Q: What does PBE+U give for Gd2 La1 Ni9 (space group R3̄m, No. 166)?
A: The average volume per atom is 14.9 Å³/atom.

Task: estimate the WC result for a 2D sheet of Bi1 Sb1 Te3 (biaxially strained in plane by +1.5%).
Answer: CBM effective mass 0.09 m0

Q: What does DFT-PBEsol give for Nb1 O4 Sb1 (space group Cmmm, No. 65) (12 GPa) (remark: doubtful)?
A: The lowest optical-branch frequency at the BZ center (negative for an imaginary mode) is -134.8 1/cm.

Q: What does DFT-PBEsol give for Al1 As1 In2 P2 (space group Imm2, No. 44) (under uniaxial strain of -3% in the [010] direction)?
A: The CBM effective mass is 0.08 m0.

Task: estimate the PBE+U result for Bi1 Fe3 Li2 O8 (space group R3̄m, No. 166).
Answer: total magnetic moment per atom 0.00 μ_B/atom

Task: estimate the PET-OMat-S (machine-learned potential) result for LaCu2 (space group P6/mmm).
Answer: average volume per atom 20.7 Å³/atom
In experiments on it, the volume is 20.81 Å³/atom (diffraction).

Task: estimate the DFT-PBEsol result for Ga3AlP4 (space group P3m1).
Answer: lowest optical-branch frequency at the BZ center (negative for an imaginary mode) 60.98 1/cm

Task: estimate the DFT (r2SCAN) result for Sr3HfZr2O9 (space group P4/mmm).
Answer: formation energy per atom -3.64 eV atom⁻¹